{"formula": "Ba5O4(O2)", "sg": "I4mm, #107", "xc": "r2SCAN, for one domain at 0 K", "unsigned longitudinal piezoelectric modulus d in the c direction [pC/N]": 36.8}
{"formula": "AlAsO4", "sg": "Cmcm, #63", "xc": "DFT-HSE06", "theoretical smallest valence-to-conduction band separation at the same k-point [eV]": 5.17, "density [g/cm³]": 4.36, "energy above the lowest-energy combination of other phases [meV/atom]": 73, "measured": "AlAsO4 (P3121): density = 3.25 g/cm³"}
{"formula": "ordered Ga0.5Al0.5", "sg": "I4/mmm, #139", "xc": "DFT-r2SCAN", "electrical resistivity at 300 K [uOhm cm]": 7}
{"formula": "Cu3Zr5Te12", "sg": "P-3m1, #164", "xc": "DFT-PBEsol", "density [g/cm³]": 6.74, "total DOS at the Fermi energy [per eV per atom]": 0.38}
{"formula": "ordered SnTe0.5Se0.5", "sg": "R3m, #160", "xc": "r2SCAN+rVV10", "heat of formation [eV/atom]": -0.4}
{"formula": "La3Pd2Al7", "sg": "R-3m, #166", "xc": "isotropic Eliashberg theory in PBEsol", "isotropic Eliashberg Tc [K]": 0.7}
{"formula": "Ba5CaC12O12N12", "sg": "R32, #155", "xc": "r2SCAN+rVV10", "theoretical band gap [eV]": 4.9}
{"formula": "K2S3", "sg": "Cmc21, #36", "xc": "G0W0 from r2SCAN", "theoretical minimum direct band gap (G0W0+SOC) [eV]": 3.30, "theoretical minimum direct gap minus fundamental gap from G0W0 with spin-orbit coupling [eV]": 0.06}
{"formula": "CaCuICl2", "sg": "P-3m1, #164", "xc": "r2SCAN+rVV10", "remark": "or more", "effective hole mass mh* along the direction of largest mass [m_0]": 50}
{"formula": "ZrTcCoZn", "sg": "F-43m, #216", "xc": "DFT-r2SCAN", "density [g/cm³]": 8.76, "energy above the lowest-energy combination of other phases [meV/atom]": 334, "E_coh per atom [eV/atom]": 4.51, "total DOS at the Fermi energy [per eV per atom]": 0.89}
{"formula": "K3AgO", "sg": "Pm-3m, #221", "xc": "DFT-HSE06", "theoretical smallest valence-to-conduction band separation at the same k-point [eV]": 1.49}
{"formula": "NaNb2CS2", "sg": "P-3m1, #164", "xc": "DFT-r2SCAN", "magnetization M [μ_B/atom]": 0.0}
{"formula": "K2TeO3", "sg": "R3, #146", "xc": "r2SCAN+rVV10", "magnetization M [μ_B/atom]": 0.0}
{"formula": "YAlGeO5", "sg": "Pbam", "xc": "an optimally tuned hybrid (PBE-based)", "tuned fraction of short-range exact exchange [%]": 31.5, "spread of the Wannier function used for tuning [Å²]": 1.26}
{"formula": "Ca2FeN2", "sg": "C2/m", "xc": "DFT-r2SCAN", "electron band mass [m_0]": 1.13}
{"formula": "Li2ZnSi", "sg": "P63/mmc, #194", "xc": "DFT-r2SCAN", "electrical resistivity at 300 K [uOhm cm]": 22, "measured": "resistivity = 118 μΩ cm (300 K)"}
{"formula": "Ba3Ge2O4Te3", "sg": "R3m, #160", "xc": "r2SCAN with independent particles and HSE06's gap", "ε∞ (IPA)": 4.56, "spread of the absorption onset energy E_onset between polarisations [eV]": 0.39, "photovoltaic efficiency limit for an absorber thickness of 500 nm [%]": 16.2, "optical absorption coefficient α at 589 nm [per μm]": 0.00}
{"formula": "TlBiO2", "sg": "C2/c, #15", "xc": "DFT-r2SCAN", "density [g/cm³]": 8.43, "E_coh per atom [eV/atom]": 3.56}
{"formula": "CaIrSn", "sg": "P-62m, #189", "xc": "DFT-r2SCAN", "volume [Å^3/atom]": 21}
{"formula": "AgCuI2", "sg": "P-4m2", "xc": "DFT-r2SCAN", "density [g/cm³]": 5.66, "energy above the lowest-energy combination of other phases [meV/atom]": 23, "E_coh per atom [eV/atom]": 2.56}
{"formula": "AuGaAl", "sg": "F-43m, #216", "xc": "r2SCAN, for the best-conducting or the mean polarisation", "lowest plasmon energy ħω_p (highest-conductivity or averaged polarization) [eV]": 15.05}
{"formula": "Cs2HBr3Cl2", "sg": "R-3m, #166", "xc": "DFT-r2SCAN", "density [g/cm³]": 3.61, "energy above the lowest-energy combination of other phases [meV/atom]": 54, "E_coh per atom [eV/atom]": 2.51}
{"formula": "K2Dy4Cu4S9", "sg": "C2/m, #12", "xc": "DFT-r2SCAN", "density [g/cm³]": 5.26, "energy above the lowest-energy combination of other phases [meV/atom]": 2}
{"formula": "ZrAgSn", "sg": "P63mc, #186", "xc": "DFT-PBEsol", "line resistivity at 8 nm linewidth and 300 K (square cross-section) [uOhm cm]": 37.4}
{"formula": "LiTaMoO6", "sg": "P31c, #159", "case": "gap: G0W0, wavelength: 285, thickness: 500", "xc": "an independent-particle absorption spectrum (r2SCAN, shifted to G0W0's gap)", "theoretical optical absorption edge minus bandgap [eV]": 0.05, "refractive index n (λ = 285 nm)": 3.28, "refractive-index anisotropy at 285 nm": 0.209}
{"formula": "RbIBrCl", "sg": "Pnma, #62", "xc": "r2SCAN+rVV10", "remark": "without LO-TO splitting", "highest-frequency Γ mode without LO–TO splitting [cm-1]": 211}
{"formula": "Hf2BrCl", "sg": "R3m", "case": "temperature: 300", "xc": "DFT-PBE", "S (undoped, 300 K, both scattering models in agreement) [μV K⁻¹]": 0}
{"formula": "PbIF", "sg": "P4/nmm", "xc": "DFT-HSE06", "theoretical band gap [eV]": 3.1}
{"formula": "RbPt2B2", "sg": "C2/m, #12", "xc": "r2SCAN, from the optical spectrum", "plasma frequency of the conduction electrons [eV]": 3.38}
{"formula": "vacancy-ordered double perovskite K2PdCl6", "sg": "Fm-3m", "case": "temperature: 600, doping: 21", "xc": "r2SCAN's bands with HSE06's correction to the gap (with spin-orbit coupling)", "theoretical band gap with SOC (negative for band overlap) [eV]": 2.14}
{"formula": "V3GeN", "sg": "Cmcm", "xc": "DFT-r2SCAN", "current spin polarization (I_maj − I_min)/(I_maj + I_min) [%]": 0.0, "minimum plasma energy ħω_p over all directions [eV]": 3.34, "maximum directional plasma frequency ωp,max [eV]": 3.65, "ρλ product [10⁻¹⁶ Ω m²]": 12.1, "(ρλ)_min (best transport axis) [10⁻¹⁶ Ω m²]": 11.2, "(ρλ)_max (worst axis) [10⁻¹⁶ Ω m²]": 13.2}
{"formula": "YCuSi", "sg": "P63/mmc, #194", "xc": "DFT-r2SCAN", "current spin polarization (I_maj − I_min)/(I_maj + I_min) [%]": 0.0}